DFT results

Calculations on rhombohedral Cs2Rb4SbP [R-3m, rhombohedral] with r²SCAN+rVV10 yield a density of 4.01 g/cm³, an energy above competing phases of 8 meV/atom and a cohesive energy of 1.84 eV/atom.

With DD-RSH-CAM, we obtain for K2SO4 [P63mc] a calculated band gap of 9.95 eV.

Calculations on hexagonal TlTaS3 [P63mc, hexagonal] with HSE yield a calculated least direct gap of 0.54 eV. Measurements on TlTaS3 (chain structure of edge-sharing double octahedra, Pnma) find a band gap of 0.78 eV (powder, optical measurement).

Calculations on trigonal Re2Pd(0001) [P-3m1, trigonal] with r²SCAN yield a work function of 4.43 eV.

Calculations on monoclinic YZrBO5 [C2/c, monoclinic] with GGA-PBE yield a net magnetic moment of 0.00 μB/atom.

Calculations on tetragonal RbKMo2F6 [I422, tetragonal] with r²SCAN+U yield a density of 3.82 g/cm³.

Calculations on rhombohedral Li2BaMg2Ge2 [R-3m, rhombohedral] with r²SCAN yield a net magnetic moment of 0.00 μB/atom.

Calculations on orthorhombic Gd3Ru2Ge3 [Cmcm, orthorhombic] with r²SCAN yield a formation energy of -0.77 eV/atom.

Calculations on Cs4FeO2I2 [Immm] with r²SCAN+rVV10 yield a largest atomic moment of 2.80 μB, a magnetisation of 0.00 T and a lead of parallel spins over the best other order of -339 meV per magnetic atom.

Calculations on orthorhombic EuNiO3 perovskite with r²SCAN yield a largest atomic moment of 6.05 μB, a magnetisation of 1.52 T, a size of the spin polarisation at Fermi level of 100 % and a lead of parallel spins over the best other order of 11 meV per magnetic atom.

Calculations on Eu2FeH6 [Fm-3m] with r²SCAN yield a volume of 10.7 Å³/atom.

With GGA-PBE, we obtain for hexagonal Er3NiPd2Sn3 [P-62m, hexagonal] a volume of 20.9 Å³/atom.

With r²SCAN+U, we obtain for TlMnCl3 [Pnma] a net magnetic moment of 0.00 μB/atom.

Calculations on monoclinic YTe3 (yttrium tritelluride) [P21/m, monoclinic] with GGA-PBE yield a volume of 34.9 Å³/atom.

Calculations on hexagonal Mn2SeS [P-6m2, hexagonal] with r²SCAN+rVV10 yield a density of 5.07 g/cm³, an energy above competing phases of 11 meV/atom and a cohesive energy of 4.18 eV/atom.

Calculations on monoclinic Ce2U5O13 [C2, monoclinic] with r²SCAN+U yield a formation energy of -3.69 eV/atom.

Calculations on HfTa2Os2B2 [Cmmm] with r²SCAN yield a shear modulus of 163 GPa and a Young's modulus of 411 GPa.

With r²SCAN, we obtain for Cs2AgSnAs2Cl [I-4m2] a formation energy of -0.82 eV/atom.

Calculations on trigonal K2BaPo2 [P-3m1, trigonal] with the RPA on the volume (on PBEsol's orbitals) yield a volume by the RPA of 45.37 Å³ per atom.

Calculations on Cs2SiP2 [Ibam] with DD-RSH-CAM with spin-orbit coupling yield a calculated band gap of 2.54 eV.

Calculations on orthorhombic CsAgAt2 [Cmcm, orthorhombic] with r²SCAN+rVV10 yield a formation energy of -0.86 eV/atom.

With GGA-PBE, we obtain for tetragonal LaMnC [P42/mmc, tetragonal] a formation energy of -0.02 eV/atom.

With r²SCAN, we obtain for NaCoCr2O8 [C2/m] a density of 3.50 g/cm³ and a cohesive energy of 4.71 eV/atom.

With r²SCAN, we obtain for monoclinic Li3YI6 (lithium yttrium iodide) [C2, monoclinic] a density of 4.21 g/cm³, an energy above competing phases of 16 meV/atom and a cohesive energy of 3.12 eV/atom.